Calculated properties

crystal	space group	system	method	V/N [Å³ per atom]	lab value
lanthanum copper silicide (LaCuSi)	No. 194	[11-20] axis strained uniaxially by -4.5%	DFT (r2SCAN)	21.2	unstrained LaCuSi (P63/mmc): volume 21.41 Å³/atom (diffraction)
yttrium zirconium arsenide (YZrAs2)	No. 166	-	DFT (r2SCAN)	22.2	-
NiMn intermetallic	No. 166	-	DFT (PBEsol)	10.3	NiMn (P4/mmm): volume 11.89 Å³/atom (diffraction)
In4Se3S	R3m	-1% biaxial strain in the (0001) plane	r2SCAN+D3(BJ)	28.4	-
VAu intermetallic	No. 51	-	DFT (LDA)	14.6	-
CaRbH2F	No. 123	[100] axis strained uniaxially by +0.8%	DFT (PBEsol)	17.8	-
Ga2S2Te	No. 9	[100] axis strained uniaxially by +3%	DFT (PBEsol)	25.6	-
MgTaCo2 intermetallic	No. 123	-	PET-OMat-S (machine-learned potential)	14.4	-
La2O2Se	No. 139	biaxially strained by +0.5% in the (001) plane	DFT (r2SCAN)	20.8	unstrained La2O2Se (P-3m1): volume 20.44 Å³/atom (diffraction)
tin copper germanide (SnCuGe)	No. 216	-	DFT (PBEsol)	19.3	-
SnSi5C6	No. 156	biaxially strained by -2.4% in the (0001) plane	GFN1-xTB (tight binding)	11.1	-
yttrium indium scandium telluride (YInSc2Te2)	No. 99	-	PET-OMAD-S (machine-learned potential)	25.4	-
francium zinc fluoride (Fr2ZnF5)	No. 123	[110] axis strained uniaxially by -2%	DFT (PBEsol)	22.1	-
MgRh5 intermetallic	No. 155	at p = 12 GPa	hybrid DFT (HSE06)	13.2	-
barium magnesium oxide (BaMgO2)	No. 51	-	PET-OMat-S (machine-learned potential)	20.2	-
HfPt2 intermetallic	No. 139	-	HSEsol	16.7	-
delta-Ni2Al3	-	-	PET-OMat-S (machine-learned potential)	13.8	-
HgAg2GeTe4	No. 82	biaxially strained by +0.75% in the (001) plane	hybrid DFT (HSE06)	32.6	-
ZrHfMo	P3m1	-	WC	19.1	-
Mg3ZnSe2Te2	R3m	-	DFT (LDA)	28.0	-
AlGa5N2P4	No. 156	biaxially strained by -1.6% in the (11-20) plane	DFT (r2SCAN)	16.9	-
Ga3InTe2Se2	No. 160	biaxially strained by -1% in the (0001) plane	rVV10	29.4	-
PdTeSe	Pmn21	-	MACE-MPA-0 (machine-learned potential)	23.5	-
copper lead telluride (Cu2PbTe3)	No. 44	-	PET-OMat-S (machine-learned potential)	30.3	-
GeCu2O4	Fddd	+1% biaxial strain in the (110) plane	hybrid DFT (HSE06)	11.1	-
Sn4SrSeS4	No. 44	-	PET-OMAD-S (machine-learned potential)	24.9	-
La2Zr2BiPb	Imma	-	PET-MAD-S 1.6 (machine-learned potential)	29.5	-
ThCr2Si2-type LaCo2Si2	I4/mmm	-	SevenNet-0 (machine-learned potential)	16.2	volume 16.27 Å³/atom (diffraction)
Sr2Au2InAg intermetallic	No. 1	-	hybrid DFT (HSE06)	26.4	-
alpha-PbO2-type GeO2	-	biaxially strained by +1.5% in the (001) plane	DFT (r2SCAN)	9.3	unstrained GeO2 (P42/mnm): volume 9.20 Å³/atom (diffraction)
Nb2Co2NiAl	P2/m	-	DFT (PBEsol)	13.1	-
barium strontium calcium telluride (BaSr2CaTe4)	No. 10	biaxially strained by -0.5% in the (100) plane	PET-OMAD-S+D3(BJ) (machine-learned potential)	34.5	-